BeCuGaSe3 (space group Cc), +0.5% biaxial strain in the (001) plane by MACE-MPA-0 (machine-learned potential) → V/N 21.0 Å^3/atom
Nb7Mo (space group #123) by HSE06 → V/N 17.4 Å^3/atom
Ga3B2P2Sb3 (space group #119) by r2SCAN → V/N 21.0 Å^3/atom
WMo6 (space group #12), (001) in-plane biaxial strain of +0.8% by PET-OMat-S (machine-learned potential) → V/N 16.0 Å^3/atom
Ta3N5 (space group Cmcm), -1.5% uniaxial strain along [100] by PBEsol → V/N 12.7 Å^3/atom; vs expt.: unstrained Ta3N5 (Cmcm): volume = 12.82 Å³/atom (diffraction)
BaNiO3 (barium nickel trioxide) (space group #186), (0001) in-plane biaxial strain of +1.5% by PET-MAD-S 1.6 (machine-learned potential) (remark: doubtful) → V/N 13.6 Å^3/atom; vs expt.: unstrained BaNiO3 (P63mc): volume = 13.20 Å³/atom (diffraction)
LaGaO (space group #129) by r2SCAN → V/N 22.0 Å^3/atom
RhRu7 (space group #225) by PBEsol → V/N 13.4 Å^3/atom
NbPSe (space group #129) by PET-OMat-S (machine-learned potential) → V/N 18.9 Å^3/atom; vs expt.: NbPSe (Immm): volume = 17.15 Å³/atom (diffraction)
BaSrMgLaTe4 (space group #10) by HSE06 → V/N 34.7 Å^3/atom
Ce2HfO6 (space group P-3m1) by r2SCAN+rVV10 → V/N 12.4 Å^3/atom
Y3InN2 (space group #194) by r2SCAN → V/N 18.9 Å^3/atom